Formula	Space group	lab value	Functional	Volume [Å³ per atom]
ε-InSe	-	-	PBE+D3(BJ)	29.0
GaAlO3	Cm	-	SevenNet-l3i5 (machine-learned potential)	10.3
InAl2B3N6	Cm	-	MACE-MPA-0 (machine-learned potential)	8.9
Ga2NAs	C2/m	-	DFT-PBEsol	16.7
wurtzite InN	P63mc	volume 15.39 Å³/atom (diffraction)	DFT-r2SCAN	15.6
L12 Ag3Mg	-	volume 17.34 Å³/atom (diffraction)	CHGNet 0.3.0 (machine-learned potential)	18.1
WNi4	I4/m	volume 11.67 Å³/atom (diffraction)	SevenNet-0 (machine-learned potential)	11.7
ordered HfS1.5Se0.5	Cm	-	r²SCAN+D3(BJ)	23.1
ZnCdAl4O8	F-43m	-	SevenNet-0 (machine-learned potential)	10.3
Ge4Si3C	Cm	-	PET-OMat-S (machine-learned potential)	19.1
InGaNAs	R3m	-	PET-OMat-S (machine-learned potential)	19.7
thenardite (Na2SO4)	Fddd	volume 12.67 Å³/atom (diffraction)	DFT-PBE	13.2
Al3GaN4	P63mc	-	PET-MAD-S 1.6+D3(BJ) (machine-learned potential)	10.6
Pt2Pd3	C2/m	-	MACE-MPA-0 (machine-learned potential)	15.5
Na3BaSr2P3	Amm2	-	DFT-PBE	26.8
LiMgPdHg	F-43m	-	DFT-PBE	17.3